Computed values

| Formula | Symmetry | Method | Remark | Result | expt. |
|---|---|---|---|---|---|
| KSrCO3F | P-6m2 | PBE | - | crystallographic density D_x 2.943 g cm⁻³; average distance from each atom to its closest neighbor 1.843 Å; cell parameter a 5.313 Å; c lattice constant 4.749 Å; mean Sr-site bond distance (CN = 2) 2.374 Å | a = 5.26, c = 4.696 Å (293 K, diffraction) |
| WTaCN | P3m1 | PBEsol | - | crystallographic density D_x 15.36 g cm⁻³; average distance from each atom to its closest neighbor 2.198 Å; cell parameter a 2.902 Å; c lattice constant 5.794 Å; mean W-site bond distance (CN = 6) 2.198 Å | - |
| BaLiCl3 | Pm-3m | PBEsol | - | crystallographic density D_x 3.787 g cm⁻³; average distance from each atom to its closest neighbor 2.593 Å; cell parameter a 4.790 Å; mean Cl-site bond distance (CN = 2) 2.395 Å | - |
| vacancy-ordered double perovskite PbCs2Cl6 | - | PBE | - | crystallographic density D_x 3.584 g cm⁻³; average distance from each atom to its closest neighbor 2.853 Å; cell parameter a 10.83 Å; mean Pb-site bond distance (CN = 6) 2.574 Å | a = 10.44 Å (K2PtCl6 type (J1_1)) |
| Fe4CdZnO8 | F-43m | PBEsol | not the ground state | crystallographic density D_x 5.719 g cm⁻³; average distance from each atom to its closest neighbor 2.002 Å; cell parameter a 8.502 Å; mean Fe-site bond distance (CN = 6) 2.012 Å | - |
| FeCoB2 | Amm2 | PBE | - | crystallographic density D_x 7.195 g cm⁻³; average distance from each atom to its closest neighbor 1.968 Å; cell parameter a 3.004 Å; cell length b 2.867 Å; c lattice constant 7.310 Å; mean Fe-site bond distance (CN = 7) 2.125 Å | - |
| VW3S6Se2 | Imm2 | PBE+D3(BJ) | - | crystallographic density D_x 7.443 g cm⁻³; average distance from each atom to its closest neighbor 2.402 Å; cell parameter a 3.185 Å; cell length b 24.21 Å; c lattice constant 5.513 Å; mean V-site bond distance (CN = 6) 2.357 Å | - |
| Lu2O2S | P-3m1 | PBE | - | crystallographic density D_x 8.725 g cm⁻³; average distance from each atom to its closest neighbor 2.351 Å; cell parameter a 3.733 Å; c lattice constant 6.529 Å; mean Lu-site bond distance (CN = 4) 2.241 Å | density 8.9 g/cm³, a = 3.708 Å (powder XRD) |
| HfMoP | P-62m | PBEsol | - | crystallographic density D_x 11.05 g cm⁻³; average distance from each atom to its closest neighbor 2.551 Å; cell parameter a 6.858 Å; c lattice constant 3.381 Å; mean Hf-site bond distance (CN = 11) 2.830 Å | - |
| RuTi | R-3m | PBEsol | - | crystallographic density D_x 8.505 g cm⁻³; average distance from each atom to its closest neighbor 2.599 Å; cell parameter a 2.910 Å; c lattice constant 11.90 Å; mean Ti-site bond distance (CN = 12) 2.754 Å | - |
| Zn2GeGa5 | P3m1 | r²SCAN | - | crystallographic density D_x 5.783 g cm⁻³; average distance from each atom to its closest neighbor 2.544 Å; cell parameter a 4.103 Å; c lattice constant 10.87 Å; avg. 1NN shell distance (Zn site) 2.658 Å | - |
| PtCoO2 | R-3m | PBEsol | - | crystallographic density D_x 11.04 g cm⁻³; average distance from each atom to its closest neighbor 2.063 Å; cell parameter a 2.699 Å; c lattice constant 20.45 Å; mean Pt-site bond distance (CN = 6) 2.699 Å | a = 2.82, c = 17.8 Å (delafossite) |